| crystal | space group | case | theory | remark | result | experiment |
|---|---|---|---|---|---|---|
| RbSrCl3 | #62 | p-type transport | HSE06 + SOC | The holes are so heavy that they may hop rather than move in bands, which the calculation assumes | maximum power factor divided by relaxation time at 300 K 4.6 ×10¹⁰ W/(m K² s); maximum power factor divided by relaxation time at 600 K 6.8 ×10¹⁰ W/(m K² s); maximum power factor divided by relaxation time at 900 K 7.9 ×10¹⁰ W/(m K² s) | - |
| cubic BaSnO3 | Pm-3m | - | MS2 | - | calculated minimum vertical gap between the valence and conduction bands 1.67 eV | smallest direct gap 3.57 eV (cubic perovskite, single crystal, 300 K, STEM-EELS) |
| Li3Co2Fe2O8 | #2 | - | r²SCAN+U shifted to the HSE06 gap | - | long-wavelength index of refraction 2.27; electronic dielectric constant 5.16; refractive index at 589 nm 2.43; Δn (long-wavelength limit) 0.134; birefringence at 589 nm 0.199; optical absorption edge at 1 μm⁻¹ (direct transitions only) 2.60 eV | - |
| Y3Co2Al5 | P4/mbm | - | DFT (r2SCAN) | The state that began with all its spins parallel has moments of quite other sizes, and lies 12 meV per spin above this order in r2SCAN, which is far less than in the model. So its spins don't follow the model, and none of these values can be relied on | paramagnetic Curie–Weiss temperature -80 K; maximum spin wave speed c_max 49 km/s | - |
| Ba5AuO | #15 | - | DFT (r2SCAN) | - | magnitude of the O quadrupole coupling constant 0.192 MHz; highest nuclear quadrupole resonance frequency of oxygen 0.054 MHz | - |
| C2/m Ni3Sn4(001) on P4/mmm MnPt(001) | - | - | r²SCAN+rVV10 | - | work of separation 3.46 J m⁻² | - |
| BaMoCoP2 | #119 | - | r²SCAN + SOC | - | MCA constant -0.27 MJ/m³; MCA energy -0.17 meV per magnetic atom | - |
| Lu4Ir7Ge6 | #229 | - | DFT (r2SCAN) | - | magnitude of the Ge quadrupole coupling constant 0.423 MHz; highest nuclear quadrupole resonance frequency of germanium 0.071 MHz | - |
| C32H28F6N8O4Zn | #2 | point defect Cl_F, site 2i at 0.5 1.0 0.66 | r²SCAN+rVV10 with HSE06 band edges | - | (1-/2-) defect level below the bottom of the conduction band 0.35 eV | - |
| Pd5Pt4Ag | P4/mmm | - | DFT (r2SCAN) | - | A^U 1.2 | - |
| Ge2As2Te5 | #164 | - | HSE06 + SOC | - | Seebeck coefficient at zero doping and T = 300 K 12 μV/K; Seebeck coefficient at zero doping and T = 600 K -17 μV/K; Seebeck coefficient at zero doping and T = 900 K -47 μV/K | - |
| Ni3Pt4Sb | #139 | - | DFT (r2SCAN) | - | V_zz at the Pt nucleus -11.5 ×10²¹ V/m²; η of the EFG at Pt 0.62 | - |